Calculated properties

Co2Pd (P-3m1), +1.5% biaxial strain in the (0001) plane by SCAN → magnetic moment 1.3 Bohr magnetons per atom
ordered W0.5Mo0.5Co3 (P-6m2), -1.5% uniaxial strain along [11-20] by GGA-PBE → magnetic moment 0.2 Bohr magnetons per atom
ordered Ba0.5Sr0.5RuO3 (Fm-3m) by LAK (remark: doubtful: the cells may be in different spin or electronic states, so their differences needn't come from the stated change) → magnetic moment 0.5 Bohr magnetons per atom
NaPdVF6 (P31c) by PBE+U → magnetic moment 0.0 Bohr magnetons per atom
Ir3Co7 (P3m1), at 2.5 GPa by LDA → magnetic moment 1.1 Bohr magnetons per atom
CsNi2As6O18 (Cm) by r²SCAN → magnetic moment 0.2 Bohr magnetons per atom
PbMnCl6 (Pmma) by optB88-vdW → magnetic moment 0.5 Bohr magnetons per atom
RuCo (R-3m), +3.6% shear strain between [11-20] and [1-100] by GGA-PBEsol (remark: not the ground state) → magnetic moment 0.4 Bohr magnetons per atom
CuVSSe (Pmm2), -0.5% biaxial strain in the (001) plane by GGA-PBEsol → magnetic moment 0.5 Bohr magnetons per atom
Fe2PdPt3Ni2 (Pmmm) by GGA-PBE → magnetic moment 1.2 Bohr magnetons per atom
hexagonal ferrous telluride (P63/mmc), +1% uniaxial strain along [0001], other dimensions held by LDA → magnetic moment 1.0 Bohr magnetons per atom
TiWCo4 (F-43m) by PW91 → magnetic moment 0.3 Bohr magnetons per atom
Rb2InFeO4 (P21/m) by PBE+U → magnetic moment 0.0 Bohr magnetons per atom
K2NaV3O9 (Pm) by PBE+U → magnetic moment 0.0 Bohr magnetons per atom
AlCo (P4/nmm) by GGA-PBEsol → magnetic moment 0.5 Bohr magnetons per atom
Li2VSe2 (P-4m2) by r²SCAN+rVV10 → magnetic moment 0.6 Bohr magnetons per atom
CrRuCuGa (P4mm), at 12 GPa by GGA-PBE → magnetic moment 0.0 Bohr magnetons per atom
VNbMo2O10 (P4mm), +1.2% shear strain between [001] and [100] by r²SCAN → magnetic moment 0.0 Bohr magnetons per atom
Ni6MoO12 (R-3) by PBE+U → magnetic moment 0.3 Bohr magnetons per atom
W3VS7Se (P3m1) by PBE+D3(BJ) → magnetic moment 0.1 Bohr magnetons per atom
Cs4MnNi3F12 (R-3m) by rSCAN → magnetic moment 0.6 Bohr magnetons per atom
CoPd3 (Pm-3m) by TPSS → magnetic moment 0.8 Bohr magnetons per atom; vs lab value: CoPd3 (phase not stated): saturation moment per atom = 0.84 μB
Mn6InSnC2 (P4/mmm) by GGA-PBEsol → magnetic moment 0.7 Bohr magnetons per atom
MnNiAl (P63/mmc), -1% uniaxial strain along [1-100] by LDA → magnetic moment 1.0 Bohr magnetons per atom
MgMnV4O8 (Imm2) by r²SCAN → magnetic moment 0.3 Bohr magnetons per atom
NbVO4 (Cmmm) by GGA-PBE (remark: not the ground state) → magnetic moment 0.0 Bohr magnetons per atom
PdNi3 (Cmmm), -0.5% uniaxial strain along [001] by PW91 → magnetic moment 0.6 Bohr magnetons per atom; vs lab value: unstrained Ni0.75Pd0.25 (alloy, Fm-3m): saturation moment per atom = 0.59 μB
Fe2PtNi (Pmmm) by LAK → magnetic moment 1.8 Bohr magnetons per atom
NaCrSe2 (R-3m) by PBEsol+U → magnetic moment 0.8 Bohr magnetons per atom; vs lab value: saturation moment per atom = 0.75 μB (single crystal, in a saturating field, 2 K, SQUID magnetometry)
rutile manganous fluoride by HSE03 → magnetic moment 0.0 Bohr magnetons per atom
MnFe2Ni9 (Cmmm), +0.8% biaxial strain in the (001) plane by BLYP → magnetic moment 1.2 Bohr magnetons per atom
CoPdGe (P4/nmm), on the lattice of IrPdGe by r²SCAN → magnetic moment 0.3 Bohr magnetons per atom